Calculated properties

According to r²SCAN, β-arsenic tritelluride (No. 166) (+1.6% uniaxial strain along [0001]) has a calculated lowest direct bandgap of 0.317 eV. As measured, unstrained As2Te3 (monoclinic, C2/m) has a band gap of 1.0 eV (0 K).

At the HSE06 level, Ba₂CaSe₃ (No. 164) (on the lattice of Ba2CaS3) shows a calculated lowest direct bandgap of 2.977 eV.

According to r²SCAN, NaClF (I4/mmm) (+1.6% biaxial strain in the (110) plane, other dimensions held) has a calculated lowest direct bandgap of 2.487 eV.

According to HSE06, BeZn₄Te₅ (No. 82) (on the lattice of BeCd4Te5) has a calculated lowest direct bandgap of 1.884 eV.

At the PBEsol level, Cu₂GeSSe₂ (No. 36) (+2.25% shear strain between [100] and [010]) (remark: doubtful: the gap is so narrow that the bands may be crossed or inverted) shows a calculated lowest direct bandgap of 0.093 eV.

At the GW (G0W0 from r2SCAN) level, KPH (P1) (-3% uniaxial strain along [100]) shows a calculated lowest direct bandgap of 3.556 eV.

At the HLE17 level, P₂S₂Se (No. 166) shows a calculated lowest direct bandgap of 0.896 eV.

According to r²SCAN, Sr₂GeO₄ (strontium orthogermanate) (No. 70) (+1.6% uniaxial strain along [100], other dimensions held) has a calculated lowest direct bandgap of 4.166 eV.

At the DD-r2SCANH level, Sc2VPO8 (I-4m2) (at 1.5 GPa) shows a calculated lowest direct bandgap of 5.365 eV. In experiments on ScV0.5P0.5O4 (alloy, I41/amd) at ambient pressure, the band gap is 3.46 eV (295 K, diffuse reflectance).

At the GW (G0W0 from PBEsol) level, hexagonal lithium antimonide (No. 194) (+2.4% biaxial strain in the (0001) plane) shows a calculated lowest direct bandgap of 2.562 eV. In experiments on Li3Sb (Fm-3m), the smallest direct gap is 3.1 eV (film, optical).

At the LDA level, PbZn₃SeTe₃ (No. 38) shows a calculated lowest direct bandgap of 0.979 eV.

According to r2SCAN+D3(BJ), C₃H₅AuClN (No. 11) (at 1 GPa) has a calculated lowest direct bandgap of 3.734 eV.

At the TASK level, RbK₂Cu₃Sb₂ (No. 166) shows a calculated lowest direct bandgap of 1.850 eV.

According to HSE12, In8Al2As8BiSb (Pm) has a calculated lowest direct bandgap of 0.445 eV.

According to rev-vdW-DF2, C4F12O5Sb2 (C2/c) (at 4 GPa) has a calculated lowest direct bandgap of 4.133 eV.

At the MS0 level, TiRuRhAl (F-43m) shows a calculated lowest direct bandgap of 0.357 eV.